Si4CGe3 in No. 160, phosphorus replacing silicon (P(Si)) (next to 1 C), on 1 of 16 sublattice sites
functional: r2SCAN meta-GGA
substitutional energy: 0.04 eV

(110)-oriented rutile-type rhodium dioxide surface, 12.7 Å thick
functional: DFT-LDA
remark: doubtful: it includes the strain energy of another functional's geometry
E_surf: 1.65 J m⁻²

GeTe (germanium telluride) in No. 8, -1.6% biaxial strain in the (10-10) plane
functional: DFT (PBEsol)
lattice constant a: 7.220 Å
cell length b: 4.090 Å
unit-cell parameter c: 4.272 Å

Al2PSb in R3m, (11-20) surface, 6.2 Å film
functional: rSCAN
remark: doubtful: it includes the strain energy of another functional's geometry
E_surf: 0.73 J m⁻²

(100)-oriented Be3Ni surface in No. 139, 9.4 Å thick
functional: DFT (PBEsol)
work function Φ: 4.75 eV

LaTe2 (lanthanum ditelluride) in No. 28, (100) facet, 6.8 Å thick
functional: BLYP
work function Φ: 3.82 eV

ordered Hf0.5Ti0.5Si2 in No. 22, magnesium replacing titanium (Mg(Ti)), on 1 of 6 sublattice sites
functional: DFT (PBE)
density of electronic states g(E) within roughly 0.4 eV on either side of the Fermi level: 0.364 states/eV per atom

(100)-oriented LiAl3 surface in No. 139, 12.1 Å thick
functional: PW91
density of electronic states g(E) within roughly 0.2 eV on either side of the Fermi level: 0.357 states/eV per atom

La2FeO2S2 in No. 12
functional: PET-OMat-S (machine-learned potential)
softest optical mode frequency at q = 0 (negative if unstable): 87.63 1/cm

rock-salt scandium phosphide, neutral vacancy on the phosphorus sublattice (V(P)), 32 atoms/cell
functional: DFT (PBE)
mean radial shift ⟨Δr⟩ of the defect's first neighbours (negative if inward): 0.077 Å
largest host-atom relaxation distance: 0.077 Å

SrAg2Sn2 in No. 139
functional: SevenNet-0 (machine-learned potential)
remark: doubtful: it relaxed to a cell whose proportions differ from the given one's by over 8%
cell volume per atom: 26.8 Å³ per atom
measured: volume 25.58 Å³/atom (diffraction)

(11-20)-oriented wurtzite beryllium oxide surface in No. 186, 10.8 Å thick
functional: PW91
CBM depth below vacuum: 1.37 eV
measured: BeO (P63mc): electron affinity 1.5 eV

(010)-oriented Si2GeN4 surface in No. 11, 5.9 Å thick
functional: DFT (PBEsol)
ionization potential: 6.23 eV

CaGa2P2 in No. 194
functional: DFT (PBE)
lattice constant a: 3.871 Å
unit-cell parameter c: 16.54 Å
measured: a = 3.824, c = 16.393 Å (hexagonal, single crystal, 200 K)

ordered Ge1.5Si1.5C in No. 156, aluminum replacing germanium (Al(Ge)) (next to 1 Ge and 3 Si), on 1 of 12 sublattice sites
functional: r2SCAN meta-GGA
density of electronic states g(E) within roughly 0.4 eV on either side of the Fermi level: 0.129 states/eV per atom

PtInAl in No. 216
functional: revTPSS
remark: doubtful
density of electronic states g(E) within roughly 0.4 eV on either side of the Fermi level: 0.421 states/eV per atom